Simulation summary

Compound & Symmetry & Method & Result & experiment \\
\hline
KSc(SO4)2 & C2/m & r²SCAN & electron effective mass along the b axis 1.4 m₀; electron effective mass me* along the a direction 9.5 m₀ & - \\
monoclinic CeMg4N4 & C2/m, monoclinic & r²SCAN & electron effective mass along the b axis 4.8 m₀; me* at 4° from the ab-plane normal 8.7 m₀; electron effective mass me* at 4° from a 14 m₀ & - \\
Li4Sc3NpTe8 & R-3m & r2SCAN+rVV10 & mn* parallel to the (001) plane 0.41 m₀; electron mass parallel to the c-axis 0.76 m₀ & - \\
triclinic Ca2AgF6 & P-1, triclinic & r²SCAN & conduction-band effective mass along the [101] axis 5.1 m₀; effective mass mn* for electrons 11° away from [110] 7.3 m₀; effective mass mn* for electrons 16° away from [1−1−1] 37 m₀ & - \\
monoclinic CdScF5 & C2/c, monoclinic & r²SCAN & effective mass of conduction electrons along a direction inclined 6° to the reciprocal lattice vector a* 0.63 m₀; conduction-band effective mass at 6° from the c axis 0.66 m₀; electron effective mass along the b axis 0.70 m₀ & - \\
rhombohedral Ca3GeN3 & R-3, rhombohedral & r²SCAN & mn* parallel to the (001) plane 0.73 m₀; electron mass parallel to the c-axis 1.4 m₀ & - \\
trigonal Rb2U(PO4)2 & P-3, trigonal & r2SCAN+U & mn* parallel to the (001) plane 8.8 m₀ & - \\
orthorhombic TaVO5 & Pnma, orthorhombic & r²SCAN & electron mass parallel to the c-axis 0.65 m₀; electron effective mass me* along the a direction 0.71 m₀; electron effective mass along the b axis 1.1 m₀ & - \\
monoclinic LaCeBeN3 & P21/m, monoclinic & r²SCAN & electron effective mass along the b axis 0.63 m₀; conduction-band effective mass at 11° from the c axis 0.78 m₀; effective mass of conduction electrons along a direction inclined 11° to the reciprocal lattice vector a* 3.6 m₀ & - \\
hexagonal BaTiO3 & - & r²SCAN & mn* parallel to the (001) plane 0.82 m₀; electron mass parallel to the c-axis 0.95 m₀ & BaTiO3 (P4mm): electron mass = 6.5 m_e (n-type); BaTiO3 (phase not stated): electron mass = 10 m_e (smallest effective mass, slightly oxygen-deficient) \\
Tl2Fe2Br7 & Cm & r2SCAN+U+rVV10 & conduction-band effective mass at 9° from the c axis 8.1 m₀; effective mass of conduction electrons along a direction inclined 9° to the reciprocal lattice vector a* 19 m₀; electron effective mass along the b axis 22 m₀ & - \\
monoclinic KCeGeSe4 & P21, monoclinic & r2SCAN+rVV10 & electron effective mass along the b axis 2.0 m₀; effective mass of conduction electrons along a direction inclined 8° to the reciprocal lattice vector a* 22 m₀; conduction-band effective mass at 8° from the c axis 49 m₀ & - \\
orthorhombic Cs2AgVSe4 & Fddd, orthorhombic & r2SCAN+rVV10 & electron effective mass me* along the a direction 2.9 m₀; electron effective mass along the b axis 5.7 m₀; electron mass parallel to the c-axis 6.4 m₀ & - \\
ThV2O7·2H2O & P-1 & r²SCAN & me* at 10° from the ab-plane normal 3.8 m₀; effective mass mn* for electrons 21° away from [110] 7.9 m₀; effective mass of conduction electrons along a direction inclined 22° to the reciprocal lattice vector a* 19 m₀ & - \\
tetragonal Fr4TcO5 & I4, tetragonal & r²SCAN & mn* parallel to the (001) plane 2.9 m₀; electron mass parallel to the c-axis 6.5 m₀ & - \\
monoclinic CsPbLaO3 & P21/m, monoclinic & r2SCAN+rVV10 & electron effective mass along the b axis 0.40 m₀; me* at 13° from the ab-plane normal 0.71 m₀; electron effective mass me* at 13° from a 1.8 m₀ & - \\
orthorhombic BaZrTe3 & Pnma, orthorhombic & r2SCAN+rVV10 & electron effective mass along the b axis 0.35 m₀; electron effective mass me* along the a direction 0.51 m₀; electron mass parallel to the c-axis 2.1 m₀ & - \\
orthorhombic Ag8SnSe6 & - & r²SCAN & electron effective mass along the b axis 0.086 m₀; electron mass parallel to the c-axis 0.097 m₀; electron effective mass me* along the a direction 0.11 m₀ & electron mass = 0.2 m_e (300 K, density-of-states mass from Seebeck and Hall data) \\
monoclinic FrEuPS4 & P21/m, monoclinic & r2SCAN+rVV10 & electron effective mass along the b axis 0.58 m₀; conduction-band effective mass at 3° from the c axis 0.63 m₀; effective mass of conduction electrons along a direction inclined 3° to the reciprocal lattice vector a* 0.79 m₀ & - \\
monoclinic SbNH3F6 & C2/c, monoclinic & r2SCAN+rVV10 & electron effective mass along the b axis 0.85 m₀; electron effective mass me* along the a direction 0.85 m₀; conduction-band effective mass normal to the (001) plane 1.4 m₀ & - \\
rhombohedral Tl4La3CeS8 & R-3m, rhombohedral & r2SCAN+rVV10 & mn* parallel to the (001) plane 4.9 m₀; electron mass parallel to the c-axis 9.0 m₀ & - \\
orthorhombic CsPbCuF6 & Imma, orthorhombic & r²SCAN & electron effective mass me* along the a direction 2.1 m₀; electron mass parallel to the c-axis 17 m₀; electron effective mass along the b axis 23 m₀ & - \\
orthorhombic SrEuO(BO3) & Pnma, orthorhombic & r²SCAN & electron effective mass along the b axis 8.0 m₀ & - \\
monoclinic Cu2MgIn2S5 & Cm, monoclinic & r²SCAN & electron effective mass along the b axis 0.15 m₀; conduction-band effective mass at 15° from the c axis 0.15 m₀; effective mass of conduction electrons along a direction inclined 15° to the reciprocal lattice vector a* 0.18 m₀ & - \\
hexagonal Li2TaNbS4 & P-6m2, hexagonal & r²SCAN & mn* parallel to the (001) plane 0.70 m₀; electron mass parallel to the c-axis 0.50 m₀ & - \\
LiPr2(CN2)2F3 & C2/c & r²SCAN & conduction-band effective mass at 15° from the c axis 1.1 m₀; electron effective mass along the b axis 1.3 m₀; effective mass of conduction electrons along a direction inclined 15° to the reciprocal lattice vector a* 1.6 m₀ & - \\
orthorhombic Pb6O(BO3)3F & Pbcm, orthorhombic & r²SCAN & electron effective mass along the b axis 0.61 m₀; electron mass parallel to the c-axis 0.62 m₀; electron effective mass me* along the a direction 0.64 m₀ & - \\
monoclinic Rb2LiBS3 & C2, monoclinic & r2SCAN+rVV10 & electron effective mass along the b axis 1.8 m₀; electron effective mass me* along the a direction 1.8 m₀; conduction-band effective mass normal to the (001) plane 14 m₀ & - \\
Na3Ba3Sb2As & P-62m & r2SCAN+rVV10 & mn* parallel to the (001) plane 0.50 m₀; electron mass parallel to the c-axis 0.22 m₀ & - \\
monoclinic Sr3Er2UAs6 & C2/m, monoclinic & r2SCAN+rVV10 & electron effective mass along the b axis 17 m₀; electron effective mass me* at 2° from a 21 m₀; me* at 2° from the ab-plane normal 30 m₀ & - \\
trigonal Cs3Mg2CdCl9 & P-3m1, trigonal & r2SCAN+rVV10 & mn* parallel to the (001) plane 0.38 m₀; electron mass parallel to the c-axis 0.44 m₀ & - \\
orthorhombic K2CoSe2 & Ibam, orthorhombic & r2SCAN+rVV10 & electron mass parallel to the c-axis 5.8 m₀; electron effective mass me* along the a direction 46 m₀; electron effective mass along the b axis 47 m₀ & - \\